First-principles data

crystal  space group  case  method  remark  result  expt.
YPt2Ni  P4/mmm, tetragonal  -  BEEF-vdW  -  elastic stiffness c12 103.2 GPa; elastic stiffness c13 113.3 GPa; elastic stiffness c33 217.4 GPa; elastic stiffness c44 77.28 GPa; largest single-site spin moment (m_max) 0.346 μB; Poisson's ratio (Voigt–Reuss–Hill average) 0.300  -
MnRhCoAl  F-43m, cubic  -  DFT (PBEsol)  -  elastic stiffness c12 165.5 GPa; elastic stiffness c44 140.5 GPa; largest single-site spin moment (m_max) 2.993 μB; Poisson's ratio (Voigt–Reuss–Hill average) 0.286; longitudinal wave speed cL in a polycrystal 6.523 km s⁻¹; transverse elastic wave velocity in the polycrystal 3.570 km s⁻¹  -
TiTaFeCo  F-43m, cubic  -  r2SCAN meta-GGA  -  elastic stiffness c12 123.2 GPa; elastic stiffness c44 81.83 GPa; largest single-site spin moment (m_max) 1.444 μB; μ_orb of the most magnetic element 0.064 μB; Poisson's ratio (Voigt–Reuss–Hill average) 0.299; longitudinal wave speed cL in a polycrystal 5.383 km s⁻¹  -
L10 manganese aluminum  -  -  r2SCAN meta-GGA  -  elastic stiffness c12 16.28 GPa; elastic stiffness c13 83.17 GPa; elastic stiffness c33 128.0 GPa; elastic stiffness c44 124.6 GPa; largest single-site spin moment (m_max) 2.872 μB; Poisson's ratio (Voigt–Reuss–Hill average) 0.199  MnAl (τ, P4/mmm): ordered moment = 1.94 μB (for Mn)
B2 uranium monobismuthide  -  -  DFT (PBEsol)  -  elastic stiffness c12 69.19 GPa; elastic stiffness c44 28.41 GPa; largest single-site spin moment (m_max) 2.456 μB; Poisson's ratio (Voigt–Reuss–Hill average) 0.361; longitudinal wave speed cL in a polycrystal 2.908 km s⁻¹; transverse elastic wave velocity in the polycrystal 1.356 km s⁻¹  UBi (Fm-3m): ordered moment = 3 μB (for U)
TiAg3  I4/mmm  -  r2SCAN meta-GGA  -  elastic stiffness c12 92.81 GPa; elastic stiffness c13 99.98 GPa; elastic stiffness c33 134.1 GPa; elastic stiffness c44 66.98 GPa; largest single-site spin moment (m_max) 0.853 μB; Poisson's ratio (Voigt–Reuss–Hill average) 0.337  -
VCo3  I4/mmm  -  DFT (PBEsol)  -  elastic stiffness c12 196.9 GPa; elastic stiffness c13 180.2 GPa; elastic stiffness c33 319.6 GPa; elastic stiffness c44 175.1 GPa; largest single-site spin moment (m_max) 0.969 μB; Poisson's ratio (Voigt–Reuss–Hill average) 0.271  -
HfMnCoRh  F-43m  -  DFT (PBEsol)  -  elastic stiffness c12 163.3 GPa; elastic stiffness c44 90.88 GPa; largest single-site spin moment (m_max) 3.517 μB; Poisson's ratio (Voigt–Reuss–Hill average) 0.353; longitudinal wave speed cL in a polycrystal 4.797 km s⁻¹; transverse elastic wave velocity in the polycrystal 2.285 km s⁻¹  -
MnFeRhGe  F-43m, cubic  -  r2SCAN meta-GGA  -  elastic stiffness c12 110.8 GPa; elastic stiffness c44 116.0 GPa; largest single-site spin moment (m_max) 3.370 μB; Poisson's ratio (Voigt–Reuss–Hill average) 0.268; longitudinal wave speed cL in a polycrystal 5.026 km s⁻¹; transverse elastic wave velocity in the polycrystal 2.830 km s⁻¹  -
MnFeCoPd  I-4m2  -  DFT (PBEsol)  not the ground state  elastic stiffness c12 137.5 GPa; elastic stiffness c13 155.3 GPa; elastic stiffness c33 342.4 GPa; elastic stiffness c44 130.4 GPa; largest single-site spin moment (m_max) 2.227 μB; Poisson's ratio (Voigt–Reuss–Hill average) 0.279  -
TiTaFeIr  F-43m, cubic  -  DFT (PBEsol)  -  elastic stiffness c12 204.4 GPa; elastic stiffness c44 80.49 GPa; largest single-site spin moment (m_max) 1.609 μB; Poisson's ratio (Voigt–Reuss–Hill average) 0.374; longitudinal wave speed cL in a polycrystal 4.852 km s⁻¹; transverse elastic wave velocity in the polycrystal 2.174 km s⁻¹  -
FeAg3  Pm-3m, cubic  -  DFT (PBEsol)  not the ground state  elastic stiffness c12 115.1 GPa; elastic stiffness c44 23.93 GPa; largest single-site spin moment (m_max) 2.974 μB; Poisson's ratio (Voigt–Reuss–Hill average) 0.432; longitudinal wave speed cL in a polycrystal 3.813 km s⁻¹; transverse elastic wave velocity in the polycrystal 1.317 km s⁻¹  -
CuCoSe2  P-4m2, tetragonal  at the lattice parameters of MnCoSe2  r²SCAN+rVV10  doubtful: it relaxed to a cell whose proportions differ from the given one's by over 8%  elastic stiffness c12 -3.42 GPa; elastic stiffness c13 5.37 GPa; elastic stiffness c33 12.43 GPa; elastic stiffness c44 7.14 GPa; largest single-site spin moment (m_max) 2.416 μB; Poisson's ratio (Voigt–Reuss–Hill average) 0.217  -
FeCoAl  I4mm, tetragonal  -  DFT (PBEsol)  -  elastic stiffness c12 109.5 GPa; elastic stiffness c13 158.3 GPa; elastic stiffness c33 236.0 GPa; elastic stiffness c44 151.9 GPa; largest single-site spin moment (m_max) 2.054 μB; magnetocrystalline anisotropy energy (MAE, easy axis positive) 0.098 meV/atom  -
MnAg3  Pm-3m  on the lattice of MnPt3  r2SCAN meta-GGA  -  elastic stiffness c12 181.9 GPa; elastic stiffness c44 87.85 GPa; largest single-site spin moment (m_max) 4.199 μB; Poisson's ratio (Voigt–Reuss–Hill average) 0.385  -
ScPtCo2  P4/mmm  -  DFT (PBEsol)  doubtful: it relaxed to a cell whose proportions differ from the given one's by over 8%  elastic stiffness c12 168.1 GPa; elastic stiffness c13 144.5 GPa; elastic stiffness c33 214.8 GPa; elastic stiffness c44 110.5 GPa; largest single-site spin moment (m_max) 1.385 μB; Poisson's ratio (Voigt–Reuss–Hill average) 0.319  -
Mn3Ge  Pm-3m  -  DFT (PBEsol)  -  elastic stiffness c12 202.4 GPa; elastic stiffness c44 140.4 GPa; largest single-site spin moment (m_max) 1.678 μB; Poisson's ratio (Voigt–Reuss–Hill average) 0.357  Mn3Ge (hexagonal, breathing kagome, P63/mmc): ordered moment = 2.2 μB (for Mn, 10 K, polarized neutron diffraction)
MoRhCoCu  F-43m, cubic  -  r2SCAN meta-GGA  not the ground state  elastic stiffness c12 223.5 GPa; elastic stiffness c44 103.4 GPa; largest single-site spin moment (m_max) 1.458 μB; Poisson's ratio (Voigt–Reuss–Hill average) 0.424  -
1T-MnTe2  P-3m1  -  rev-vdW-DF2  -  elastic stiffness c12 11.14 GPa; elastic stiffness c13 25.82 GPa; elastic stiffness c33 40.59 GPa; elastic stiffness c44 14.69 GPa; largest single-site spin moment (m_max) 2.977 μB; magnetocrystalline anisotropy energy (MAE, easy axis positive) 0.827 meV/atom  MnTe2 (cubic, Pa-3): ordered moment = 5 μB (for Mn, 4.2 K)
VAu  P4/mmm  -  r2SCAN meta-GGA  doubtful  elastic stiffness c12 128.8 GPa  -